Simulation summary

| compound | space group | system | method | remark | result | experiment |
|---|---|---|---|---|---|---|
| ordered AgAlTe0.5S1.5 | C2, monoclinic | - | r2SCAN | - | lattice thermal conductivity along a at 300 K by the Boltzmann equation in r2SCAN 0.82 W/(m K); lattice thermal conductivity along b at 300 K by the Boltzmann equation in r2SCAN 0.74 W/(m K); lattice thermal conductivity along c at 300 K by the Boltzmann equation in r2SCAN 0.83 W/(m K); free path beyond which half of the heat is carried at 300 K by the Boltzmann equation in r2SCAN 9.6 nm; mean lattice thermal conductivity with one isotope of each element at 300 K by the Boltzmann equation in r2SCAN 0.79 W/(m K); share of the heat-carrying phonons' scattering that is by four-phonon collisions at 300 K by the Boltzmann equation in r2SCAN 23.0 % | - |
| ordered KTa0.75Nb0.25O3 | R-3m, rhombohedral | - | r2SCAN | - | density 6.42 g/cm³; energy above competing phases 3 meV/atom; cohesive energy 6.28 eV/atom | - |
| intermetallic HoNiCu4 | P-6m2, hexagonal | - | r2SCAN | 4f moments left out | net magnetic moment 0.00 μB per atom | - |
| Ag3ZnIn | P213 | - | r2SCAN | - | formation energy 0.00 eV per atom | - |
| gallium aluminum oxide Ga4Al2O9 | C2/m, monoclinic | temperature: 300 | HSE06 | - | lattice thermal conductivity in its best direction at 300 K by the Boltzmann equation in HSE06 16.64 W/(m K); mean lattice thermal conductivity with one isotope of each element at 300 K by the Boltzmann equation in HSE06 15.16 W/(m K); share of the heat-carrying phonons' scattering that is by four-phonon collisions at 300 K by the Boltzmann equation in HSE06 3.5 %; free path beyond which half of the heat is carried at 300 K by the Boltzmann equation in HSE06 101.4 nm; lattice thermal conductivity along a at 300 K by the Boltzmann equation in HSE06 13.19 W/(m K); lattice thermal conductivity along b at 300 K by the Boltzmann equation in HSE06 16.64 W/(m K) | - |
| TeI3Cl | Pmn21 | - | HSE06 | - | calculated least direct gap 1.88 eV | - |
| calcium bismuth telluride Ca3Bi2Te6 | R-3m, rhombohedral | - | r²SCAN+rVV10 | - | density 5.88 g/cm³; energy above competing phases 15 meV/atom; cohesive energy 3.59 eV/atom | - |
| NaCuO2 | C2/m | temperature: 300 | r²SCAN+U | - | lattice thermal conductivity in its best direction at 300 K by the Boltzmann equation in r2SCAN+U 41.08 W/(m K); mean lattice thermal conductivity with one isotope of each element at 300 K by the Boltzmann equation in r2SCAN+U 19.10 W/(m K); share of the heat-carrying phonons' scattering that is by four-phonon collisions at 300 K by the Boltzmann equation in r2SCAN+U 13.8 %; free path beyond which half of the heat is carried at 300 K by the Boltzmann equation in r2SCAN+U 25.6 nm; lattice thermal conductivity along a at 300 K by the Boltzmann equation in r2SCAN+U 6.04 W/(m K); lattice thermal conductivity along b at 300 K by the Boltzmann equation in r2SCAN+U 41.08 W/(m K) | - |
| K4U5O15(TeO3)2 | P-1, triclinic | - | HSE06 | - | calculated band gap 3.78 eV | - |
| molybdenum phosphide Mo3P | I-42m, tetragonal | - | r2SCAN | - | formation energy -0.36 eV per atom | - |
| Ti3AsN2 | P63/mmc | - | r²SCAN, for the best-conducting or the mean polarisation | above a zero of ε1 at 0.87 eV that is too damped to count | energy of the lowest plasmon for the best-conducting or the mean polarisation 16.61 eV | - |
| palladium indium arsenide Pd8In2As | P4/mmm, tetragonal | (001) surface plane | r2SCAN | - | surface energy 1.36 J/m² | - |
| hafnium germanide Hf2Ge | I4/mcm, tetragonal | - | r²SCAN, from the optical spectrum | - | plasma energy of the free electrons 3.84 eV | - |
| zinc beryllium telluride Zn3BeTe4 | I-42m, tetragonal | - | HSE06 | - | calculated least direct gap 2.82 eV; calculated band gap with spin-orbit coupling 2.48 eV | - |
| Cu2ZnSiTe3S | Cm, monoclinic | - | r²SCANh | - | formation energy -0.36 eV per atom | - |
| SrMg3SiN4 | I41/a, tetragonal | - | r2SCAN | - | lattice thermal conductivity in its best direction at 300 K by the Boltzmann equation in r2SCAN 3.55 W/(m K) | - |
| SnO(SO4) | Pnma, orthorhombic | - | HSE06 | - | calculated band gap 4.44 eV | - |
| copper indium telluride CuInTe2 | I-42d, tetragonal | - | HSEsol | - | calculated band gap 1.05 eV | band gap = 0.96 eV |
| gadolinium scandium oxide Gd3ScO6 | Ia-3, cubic | temperature: 300 | Boltzmann equation in PET-OMat, on a structure that the potential relaxed and DFT didn't | - | mean width of the phonons, as a share of their frequency, at 300 K by the Boltzmann equation in a learned potential 2.95 %; share of the lattice thermal conductivity that is tunnelling between modes at 300 K by the Boltzmann equation in a learned potential 12.02 %; share of the heat-carrying phonons' scattering that is by four-phonon collisions at 300 K by the Boltzmann equation in a learned potential 3.2 %; free path beyond which half of the heat is carried at 300 K by the Boltzmann equation in a learned potential 61.7 nm | - |
| lithium palladium germanide Li2PdGe | F-43m, cubic | wavelength: 633, thickness: 10 | PBEsol | - | redness a* -6; yellowness b* 47; chroma C* 47; share of sunlight that a flat surface absorbs 21 %; transmittance of daylight through a film 10 nm thick 71 %; width of the hyperbolic range of photon energy 0.00 eV | - |
| CuGeAsS | Pca21, orthorhombic | - | r2SCAN | - | volume 20.1 Å³ per atom | - |
| vanadium oxide V4O7 | P-1, triclinic | - | Boltzmann equation in the hybrid HSE06 | - | share of the lattice thermal conductivity that is tunnelling between modes in HSE06 at 300 K 5.63 %; mean width of the phonons, as a share of their frequency, in HSE06 at 300 K 1.3 % | - |
| intermetallic HgSn2Bi2 | I4/mmm, tetragonal | - | r²SCAN, intrinsic part, bands filled at 300 K | - | spin Hall conductivity in r2SCAN with the spin along its own flow 179 ħ/e S/cm; spin Hall conductivity in r2SCAN 229 ħ/e S/cm | - |
| Co7Al3 | C2/m | (101) surface | r2SCAN | - | surface energy 2.23 J/m² | - |